Q: What does DFT-PBEsol give for B2CS (space group I-42d, No. 122) (remark: doubtful)?
A: The direction-averaged optical dielectric constant is 7.915 and the zero-frequency electronic refractive index (directional average) is 2.813.

Task: estimate the DFT-PBEsol result for Ca6Mg3AgAu2 (space group Cmmm).
Answer: formation energy from the elements -0.35 eV atom⁻¹

Task: estimate the MACE-MPA-0+D3(BJ) (machine-learned potential) result for Ag4Sn2Se3STe2 (space group P1, No. 1) (remark: without LO-TO splitting).
Answer: highest-frequency Γ mode without LO–TO splitting 313 cm-1

Q: What does BLYP give for ordered Mg0.5Hg0.5Te (space group P-4m2, No. 115) ((001) in-plane biaxial strain of +0.5%) (remark: without LO-TO splitting)?
A: The highest-frequency Γ mode without LO–TO splitting is 238 cm-1.

Q: What does DFT-PBEsol give for Ag2NiSn (space group P4/mmm, No. 123)?
A: The minimum optical phonon frequency ω_min at the Γ point (imaginary modes negative) is 74.36 cm-1.

Task: estimate the PET-MAD-S 1.6 (machine-learned potential) result for HfO2 (space group Pca21) (-1.5% uniaxial strain along [001]).
Answer: mean κ_lat (T = 300 K) 11.85 W/(m·K) and average lattice thermal conductivity of the isotopically pure crystal at room temperature 11.89 W/(m·K)
Experiment gives unstrained HfO2 (monoclinic, P21/c) a thermal conductivity of 1.67 W/(m K) (311 K).

Q: What does DFT-HSE06 give for Cu4AlGaS6 (space group Cm, No. 8)?
A: The volume is 18.5 Å3/atom.

Q: What does SOGGA give for rock salt indium(III) nitride (space group Fm-3m, No. 225) ((110) in-plane biaxial strain of -2.4%)?
A: The calculated lowest direct bandgap is 0.959 eV.
In the lab, unstrained InN (wurtzite, P63mc) shows a band gap of 0.69 eV (298 K).

Q: What does DFT-PBEsol give for CaY2O4 (space group Cmcm, No. 63)?
A: The minimum optical phonon frequency ω_min at the Γ point (imaginary modes negative) is 31.28 cm-1, the mean κ_lat (T = 300 K) is 4.735 W/(m·K) and the average lattice thermal conductivity of the isotopically pure crystal at room temperature is 4.743 W/(m·K).

Task: estimate the DFT-PBEsol result for Ti2Au (space group I4/mmm, No. 139) (remark: without LO-TO splitting).
Answer: highest-frequency Γ mode without LO–TO splitting 308 cm-1

Task: estimate the optB88-vdW result for MoTiSi3C5 (space group P3m1, No. 156).
Answer: formation energy from the elements -0.01 eV atom⁻¹

Task: estimate the RS-DDH result for POCl (space group P4/nmm, No. 129).
Answer: calculated lowest direct bandgap 2.757 eV

Q: What does DFT-PBEsol give for Nb2Pt (space group P4/nmm, No. 129)?
A: The formation energy from the elements is -0.39 eV atom⁻¹.

Q: What does DFT-PBEsol give for TiIrHgAl (space group F-43m, No. 216)?
A: The density of states N(E) averaged over approximately E_F ± 0.2 eV is 0.518 states/eV per atom, the Fermi velocity averaged over the Fermi surface is 2.501 10⁵ m/s, the elastic stiffness constant C11 is 165.7 GPa, the elastic stiffness constant C12 is 178.6 GPa and the elastic stiffness constant C44 is 47.60 GPa.

Q: What does DFT-HSE06 give for Y6InBiO2 (space group Fm-3m, No. 225) (+1% strain applied along the [110] axis)?
A: The calculated energy gap is 0.00 eV.

Q: What does DFT-PBEsol give for Sr2SeF2 (space group I4/mmm, No. 139)?
A: The minimum optical phonon frequency ω_min at the Γ point (imaginary modes negative) is 90.86 cm-1, the direction-averaged optical dielectric constant is 4.104, the mean κ_lat (T = 300 K) is 4.878 W/(m·K), the phonon thermal conductivity perpendicular to the c-axis at room temperature is 5.815 W/(m·K), the c-axis lattice thermal conductivity at room temperature is 3.002 W/(m·K) and the average lattice thermal conductivity of the isotopically pure crystal at room temperature is 4.945 W/(m·K).

Q: What does DFT-r2SCAN give for yttrium orthoaluminate (YAlO3) (space group Pnma, No. 62) ((001) in-plane biaxial strain of -0.8%)?
A: The ΔE vs. the undeformed cell is 1.552 meV per atom and the average of the two in-plane principal stresses (tension taken as positive) is -3.087 GPa.

Q: What does DFT-PBEsol give for La2RhC (space group Immm)?
A: The polycrystalline Poisson's ratio ν (Hill average) is 0.316, the longitudinal wave speed c_L in a polycrystal is 3.456 km s⁻¹, the speed of sound (shear waves, polycrystal) is 1.794 km s⁻¹ and the θ_D^el is 203.5 K.

Q: What does DFT-HSE06 give for NaLa2RuO6 (space group C2/m, No. 12) (remark: not the ground state)?
A: The volume is 13.2 Å3/atom.
As measured, NaLa2RuO6 (P21/c) has a volume of 13.24 Å³/atom (diffraction).

Q: What does DFT-HSE06 give for HfAlC2 (space group P4/mmm) (remark: doubtful: it includes the strain energy of another functional's geometry)?
A: The formation energy from the elements is -0.07 eV atom⁻¹.

Q: What does PET-OMAD-S (machine-learned potential) give for NbPtGa (space group F-43m, No. 216)?
A: The volume is 18.0 Å3/atom.

Q: What does DFT-PBEsol give for CsVOBrCl3 (space group P1, No. 1) ((100) in-plane biaxial strain of +2%)?
A: The minimum optical phonon frequency ω_min at the Γ point (imaginary modes negative) is 35.76 cm-1.

Q: What does DFT-r2SCAN give for RuNO2F6 (space group Cmmm, No. 65) (under 6 GPa) (remark: doubtful: differences from other cells or methods may come from unequal k-meshes, smearings or other settings)?
A: The maximum atom-resolved spin moment is 1.578 μ_B.

Task: estimate the DFT-PBEsol result for Sc3Co2Ga (space group P4/mmm).
Answer: formation energy from the elements -0.46 eV atom⁻¹

Q: What does DFT-PBEsol give for Cd2Mg3STe4 (space group R3m, No. 160)?
A: The bulk modulus is 40 GPa.

Task: estimate the DFT-PBEsol result for aluminum antimonide (AlSb) (space group P63/mmc, No. 194).
Answer: calculated energy gap 0.00 eV
Experiment gives AlSb (F-43m) a band gap of 1.58 eV (indirect).

Q: What does DFT-PBEsol give for Ga2NSb (space group Pmc21, No. 26) (-2.4% strain applied along the [100] axis)?
A: The minimum optical phonon frequency ω_min at the Γ point (imaginary modes negative) is 39.92 cm-1.

Task: estimate the DFT-PBEsol result for hexagonal MnCoGe.
Answer: minimum optical phonon frequency ω_min at the Γ point (imaginary modes negative) 98.83 cm-1

Task: estimate the DFT-PBEsol result for Mo6ZnSi (space group Pm-3, No. 200).
Answer: volume 14.5 Å3/atom

Q: What does MACE-MPA-0 (machine-learned potential) give for BaCaHf2O6 (space group Imm2, No. 44) (remark: without LO-TO splitting)?
A: The highest-frequency Γ mode without LO–TO splitting is 764 cm-1.

Task: estimate the DFT-PBEsol result for TiMn7Ge4 (space group C2/m, No. 12) (remark: doubtful: the cell and its end members may not have kept one structure).
Answer: energy of mixing ΔE_mix (reference states: Mn2Ge and Ti2Ge, both in space group I4/mmm) -28.86 meV per atom

Q: What does DFT-PBEsol give for AgSc2AsSe2 (space group I-4m2, No. 119) (+2% strain applied along the [100] axis)?
A: The ΔE vs. the undeformed cell is 0.733 meV per atom and the uniaxial stress (+ tensile, − compressive) is 0.427 GPa.